First-principles data

DD-PBE0 predicts that CdZnLi2Rb2Se4 (C222) (on the lattice of Rb2Li2MgZnSe4) has a computed min. direct gap of 3.170 eV.
SevenNet-l3i5 (machine-learned potential) predicts that inverse Heusler GaCoTi2 has a mean atomic volume of 14.2 Å3/atom.
r²SCAN gives W2V (I4/mmm) (+4.5% shear strain between [001] and [110]) a density of electronic states g(E) within roughly 0.2 eV on either side of the Fermi level of 0.448 states/eV per atom, a Fermi velocity averaged over the Fermi surface of 6.788 10⁵ m/s, a ΔE vs. the undeformed cell of 8.359 meV per atom and a τ_shear of 4.200 GPa.
HSE gives CuPtY2 (Amm2) (remark: doubtful: it includes the strain energy of another functional's geometry) an E_form of -0.86 eV atom⁻¹.
HISS+SOC predicts that SnZn4Sb (P4/mmm) has a computed bandgap of 0.00 eV.
GGA-PBEsol gives Yb3LuCo8 (P-4m2) a crystal density of 11.32 g/cc.
HISS gives In (I4/mmm) (-1% uniaxial strain along [001]) a density of electronic states g(E) within roughly 0.2 eV on either side of the Fermi level of 0.369 states/eV per atom and a Fermi velocity averaged over the Fermi surface of 17.91 10⁵ m/s.
r²SCAN gives strontium thioaluminate (SrAl2S4) (I422) (-1.6% biaxial strain in the (110) plane) (remark: without LO-TO splitting) a highest optical phonon frequency at Γ of 531 cm⁻¹.
GGA-PBEsol gives GeSi3 (R3m) (-0.8% biaxial strain in the (0001) plane) a ΔE vs. the undeformed cell of 1.740 meV per atom and a direction-averaged in-plane stress σ_ip (positive for tension) of -1.700 GPa.
PET-MAD-S 1.6 (machine-learned potential) gives Sn2SiGe (Imm2) a bulk modulus B_0 of 54 GPa.
HSE predicts that GaNi2Co (P4/mmm) (remark: doubtful) has a mean atomic volume of 11.7 Å3/atom.
WC predicts that SrKI3 (Cmcm) (at 4 GPa) has a computed bandgap of 3.32 eV.
PBEsol+SOC gives Pt2Co (Immm) a density of electronic states g(E) within roughly 0.2 eV on either side of the Fermi level of 1.083 states/eV per atom, a maximum site-projected spin moment of 1.907 μ_B and a maximum absolute m_orb over all atomic sites of 0.053 μ_B.
optB88-vdW predicts that AlIn3P3Sb (Pmm2) (remark: without LO-TO splitting) has a highest optical phonon frequency at Γ of 378 cm⁻¹.
HSE06+D3(BJ) gives WVSe3Te (P3m1) (on the lattice of TaWSe3Te) a maximum site-projected spin moment of 1.200 μ_B.
HSE gives In2OTe2 (I41md) an effective mass of electrons of 0.20 mₑ.
MS-B86bl gives RuTaAs (F-43m) a harmonic average of the effective mass of holes over crystal directions of 0.620 mₑ.
r²SCAN gives SnMgCl6 (R-3) a mean atomic volume of 23.8 Å3/atom.
r²SCAN predicts that K2MgSiTe4 (I-4) (remark: without LO-TO splitting) has a highest optical phonon frequency at Γ of 355 cm⁻¹.
TASK gives MoSnO4 (I41md) (remark: not the ground state) a density of electronic states g(E) within roughly 0.4 eV on either side of the Fermi level of 0.162 states/eV per atom, a DOS spin polarization near E_F of 100 % and a maximum site-projected spin moment of 1.910 μ_B.
optPBE-vdW predicts that SnMoS4 (Cm) (on the lattice of SnMoSe4) has a density of electronic states g(E) within roughly 0.2 eV on either side of the Fermi level of 0.427 states/eV per atom.
HSE predicts that GaNiTi2 (P4/mmm) (remark: without LO-TO splitting) has a highest optical phonon frequency at Γ of 230 cm⁻¹.
Measurements on unstrained GaMnCo2 (L2_1 full Heusler, Fm-3m) find a band gap of 0 eV (metallic, no gap). HSE12 predicts that L21 GaMnCo2 (+1.6% uniaxial strain along [110]) has a computed bandgap of 0.00 eV.
Experimentally, unstrained TaAl3 (I4/mmm) has a volume of 15.75 Å³/atom (293 K, diffraction). MACE-MPA-0 (machine-learned potential) predicts that D022 tantalum trialuminide (-1% biaxial strain in the (001) plane) has a mean atomic volume of 15.0 Å3/atom.
DFT-LDA gives In2SrH2 (P-3m1) a mean atomic volume of 17.9 Å3/atom.
vdW-DF3-opt1 predicts that CuNbTiHf (P4mm) has an E_form of -0.04 eV atom⁻¹.
DFT-LDA predicts that Br3F (Cmc21) (at 4 GPa) (remark: without LO-TO splitting) has a highest optical phonon frequency at Γ of 300 cm⁻¹.
AM05 predicts that Pb2Cd3STe4 (R3m) has a computed bandgap of 0.92 eV.
GGA-PBEsol gives ordered Mg0.75Hg0.25Se (P-43m) (remark: doubtful: two programs disagree under PBEsol; without LO-TO splitting) a highest optical phonon frequency at Γ of 294 cm⁻¹.
r2SCAN+SOC predicts that GaCuHf (P-6m2) has a mean atomic volume of 16.0 Å3/atom.
r²SCAN predicts that TiHfN2O (I4mm) (+1.6% biaxial strain in the (110) plane, other dimensions held) has a total (electronic + ionic) dielectric constant of 28.1.
GFN1-xTB (tight binding) predicts that 27R-carborundum (-0.8% biaxial strain in the (0001) plane) has a ΔE vs. the undeformed cell of 2.251 meV per atom and a direction-averaged in-plane stress σ_ip (positive for tension) of -4.037 GPa.